Calculated properties

[r²SCAN+rVV10] orthorhombic CsDySb2Te5 in Pnma (remark: 4f levels left out): computed band gap = 0.66 eV
[r²SCAN] tetragonal GeO8Zn6 in P-42m: volume = 12.3 Å³/atom
[r²SCAN+U] Ta9VO25 in I-4: volume = 13.5 Å³/atom
[r²SCAN] MnAg3 in I4/mmm: largest atomic moment = 4.36 μB, magnetisation = 0.00 T, size of the spin polarisation at Fermi level = 0.00 %, lead of parallel spins over the best other order = -45 meV per magnetic atom
[r²SCAN+rVV10] rhombohedral Cl3NaSn in R3c: formation energy = -1.56 eV/atom
[r²SCAN+rVV10] rhombohedral LiNaSe3Te2Y3 in R3m: bulk modulus = 46 GPa
[r²SCAN+rVV10] trigonal O2Pr2S in P-3m1: volume = 19.1 Å³/atom
[r²SCAN+rVV10, for the best-conducting or the mean polarisation] trigonal Cl3Ge2Te in P3m1: photon energy at which transitions between bands give an ε2 of 1 for the best-conducting or the mean polarisation = 0.64 eV
[r²SCAN+rVV10] BaBe2As2 in I4/mmm, temperature: 300: lattice thermal conductivity along c at 300 K by the Boltzmann equation in r2SCAN = 3.94 W/(m K)
[r²SCAN+rVV10] glaserite-type Cs3Mo2NaO8: density = 4.45 g/cm³, energy above competing phases = 3 meV/atom, cohesive energy = 5.04 eV/atom
[optB86b-vdW] rhombohedral Ca2N in R-3m: formation energy = -0.91 eV/atom
[Boltzmann equation in r²SCAN] rutile GeO2 in P4_2/mnm, temperature: 300: mean lattice thermal conductivity at 300 K by the Boltzmann equation in r2SCAN = 46.75 W/(m K), lattice thermal conductivity in its worst direction at 300 K by the Boltzmann equation in r2SCAN = 39.01 W/(m K), ratio of the best direction's lattice thermal conductivity to the worst's at 300 K by the Boltzmann equation in r2SCAN = 1.60, mean width of the phonons, as a share of their frequency, at 300 K by the Boltzmann equation in r2SCAN = 0.90 %, share of the lattice thermal conductivity that is tunnelling between modes at 300 K by the Boltzmann equation in r2SCAN = 1.00 % [experiment: GeO2 (P42/mnm): thermal conductivity = 52.9 W/(m K) (film, 1100 nm, along c, 300 K, time-domain thermoreflectance)]
[r²SCAN] (211) tetragonal PtSb2Sr4 surface in I-42d (remark: perhaps lowered by a distortion): surface energy = 0.60 J/m2
[r²SCAN+rVV10] InAl4N5 in I-4: bulk modulus = 197 GPa
[Boltzmann equation in r²SCAN+U] VF2 in Pmn21, temperature: 300: mean width of the phonons, as a share of their frequency, in r2SCAN+U at 300 K = 1.4 %, share of the lattice thermal conductivity that is tunnelling between modes at 300 K by the Boltzmann equation in r2SCAN+U = 8.00 %
[r²SCAN] monoclinic Ge5Mg2N8 in P2_1/m: bulk modulus = 152 GPa
[r²SCAN] (211) tetragonal Al6CoZn2 surface in I4/mmm, no spin: work function = 4.16 eV
[r²SCAN] (010) triclinic La2N4NbO2Ta surface in P1: surface energy = 1.63 J/m2
[r²SCAN] monoclinic As4Ca4InLi in P2_1: bulk modulus = 44 GPa
[r²SCAN] orthorhombic Pd5Si3 in Pbam: volume = 14.6 Å³/atom
[Boltzmann equation in the hybrid HSE06, with Al's mass set to 40.1] cubic AlN in F-43m, temperature: 300, grain: 20, mass of: Al, mass: 40.1: share of the lattice thermal conductivity that is tunnelling between modes at 300 K by the Boltzmann equation in HSE06, with one element's mass changed = 0.56 %, share of the heat-carrying phonons' scattering that is by four-phonon collisions at 300 K by the Boltzmann equation in HSE06, with one element's mass changed = 2.1 %, free path beyond which half of the heat is carried at 300 K by the Boltzmann equation in HSE06, with one element's mass changed = 218.5 nm, lattice thermal conductivity along a at 300 K by the Boltzmann equation in HSE06, with one element's mass changed = 259.44 W/(m K), lattice thermal conductivity along b at 300 K by the Boltzmann equation in HSE06, with one element's mass changed = 259.44 W/(m K), lattice thermal conductivity along c at 300 K by the Boltzmann equation in HSE06, with one element's mass changed = 259.44 W/(m K)
[r²SCAN] TbFe4As3 in C2/m, (100) surface: surface energy = 0.64 J/m2
[the Bethe-Salpeter equation for an X-ray absorption spectrum (on r²SCAN's bands)] orthorhombic F2OS in Pmn2_1: cross-section at the first peak of the S K edge by the Bethe-Salpeter equation = 0.75 Mb
[PBEsol] rhombohedral F6Hg2K in R32: magnetic moment = 0.00 μB/atom